At the DFT-HSE06 level, ordered Hg$_{0.2}$Zn$_{0.8}$S$_{0.4}$Se$_{0.6}$ (space group R3m) (-0.8% biaxial strain parallel to (10$\bar{1}$0)) shows a volume of 23 Å³/atom. According to r2SCAN+rVV10, PtNi3S6 (space group R-3) (R-3 order with 12% unlike pairs) has a volume of 15 Å³/atom. At the DFT-PBEsol level, CrPt$_3$ (space group I4/mmm) (all spins aligned parallel) shows a volume of 14 Å³/atom. Experiment gives CrPt3 (Pm-3m) a volume of 14.52 Å³/atom (diffraction). At the DFT-r2SCAN level, AlTa$_3$C$_4$ (space group C2/m) shows a volume of 11 Å³/atom. According to r2SCAN+D3(BJ), C$_2$H$_8$Cl$_2$N$_4$Se$_2$Zn (space group P$\bar{1}$) has a volume of 14 Å³/atom. According to rev-vdW-DF2, CN$_2$OS$_2$ (space group P2$_1$2$_1$2$_1$) has a volume of 17 Å³/atom. At the DFT-PBEsol level, ordered Ba$_{0.25}$Sr$_{0.75}$AuPb (space group C2/m) shows a volume of 28 Å³/atom. At the rVV10 level, C$_8$H$_6$I$_4$ (space group P$\bar{1}$) (P = 6 GPa) shows a volume of 13 Å³/atom. According to DFT-HSE06, Ni2In-type strontium hydride has a volume of 14 Å³/atom. In the lab, SrH2 (Pnma) shows a volume of 14.93 Å³/atom (293 K, diffraction). According to DFT-PBEsol, ordered Mg$_{0.2}$Hg$_{0.8}$Se$_{0.4}$Te$_{0.6}$ (space group R3m) has a volume of 32 Å³/atom. At the PET-MAD-S 1.6+D3(BJ) (machine-learned potential) level, C9H8ClNO3 (space group P-1) shows a volume of 11 Å³/atom. In experiments on C9H8ClNO3 (P-1), the volume is 10.76 Å³/atom (120 K, diffraction). According to PET-OMAD-S (machine-learned potential), GaAl$_5$P$_5$As (space group P3m1) (-1.2% biaxial strain parallel to (0001)) has a volume of 20 Å³/atom. At the HSE12s level, HfPtGe (space group Pnma) shows a volume of 17 Å³/atom. At the DFT-PBEsol level, FePd3 (space group I4/mmm) shows a volume of 14 Å³/atom. At the BEEF-vdW level, Ag$_4$Ga (space group I$\bar{4}$2m) shows a volume of 20 Å³/atom. At the CHGNet 0.3.0 (machine-learned potential) level, Co3Ni (space group P-6m2) (at 8 GPa) shows a volume of 10 Å³/atom.